First-principles data

## GaInSrZn2 [Imm2]
DFT (PBEsol) results
computed band gap: 0.00 eV

## HfSe8TiV2, neutral Vac_Se center (next to 2 Hf and 1 V) in a sheet, 36-atom cell
HISS results
remark: doubtful: this k-mesh is coarse for a metal
work function: 6.02 eV

## CdMgS8Zn6 [P-42m], neutral V_Zn center (site 3 of 3), 32-atom cell, from the pure elements
SevenNet-0 (machine-learned potential) results
defect formation energy: 3.34 eV

## La5AgIn4 [P4/mmm], (101) surface, 10.9 Å film
HSE12 results
computed band gap: 0.00 eV

## MnFeNi6 [P4/mmm], neutral Ni vacancy (next to 4 Fe and 8 Ni), 32-atom cell, from the pure elements
DFT (PBEsol) results
defect formation energy: 2.01 eV

## Cu3Sn [P63/mmc], Pt substituting for Sn, 1 in 6
DFT-LDA results
density of states within about 0.4 eV of the Fermi level: 0.313 states/eV per atom

## Cu2GeMgTe4 [I-42m]
r2SCAN+SOC results
computed widest gap near the Fermi level: 0.217 eV
computed gap between filled and empty levels: 0.217 eV

## Ca2InNi4Si3 [P-4m2], neutral V_Si center (4-fold site), 30-atom cell, from the pure elements
r2SCAN meta-GGA results
defect formation energy: 1.43 eV

## InSe2 [C2/m], two-dimensional (2D) nanosheet, 3 layers
DFT-LDA results
electron affinity: 5.54 eV

## Pb3CdSnTe5 [Cm]
r2SCAN meta-GGA results
energy of formation: -0.44 eV per atom

## Al3GaN4 [Cc], As_N center (site 4 of 4), 1 in 16
HSE06 hybrid DFT results
computed widest gap near the Fermi level: 1.821 eV
computed gap between filled and empty levels: 1.821 eV
measured: Al0.75Ga0.25N (alloy, wurtzite, P63mc): band gap 5.25 eV (film, 300 K, deep-UV photoluminescence)

## GeNi7PdSi7 [Pm], neutral V_Si center (site 4 of 7), 32-atom cell, from the pure elements
vdW-DF2 results
remark: doubtful: it includes the strain energy of another functional's geometry
defect formation energy: -0.15 eV

## NiAs-type SeTi [P63/mmc], Al_Ti center, 1 in 18
DFT (PBEsol) results
density of states within about 0.4 eV of the Fermi level: 0.648 states/eV per atom

## CoPd2Se4 [C2/m]
r2SCAN meta-GGA results
density: 7.712 g/cm³
mean distance to the nearest neighbour: 2.448 Å
lattice constant a: 12.37 Å
lattice constant b: 3.654 Å
lattice constant c: 6.369 Å
β of the conventional cell: 118.5 °

## L12 AgPd3 (111) surface, 4.5 Å film
HSE06 hybrid DFT results
work function: 5.02 eV

## SiO2 [P6322], Be substituting for Si, 1 in 12
HSE06 hybrid DFT results
remark: doubtful: the cell's symmetry or starting geometry may have kept it from a lower structure
computed widest gap near the Fermi level: 5.395 eV
computed gap between filled and empty levels: 1.283 eV
largest spin moment on one atom: 0.454 μB
measured: undoped SiO2 (phase not stated): band gap 9.0 eV (300 K)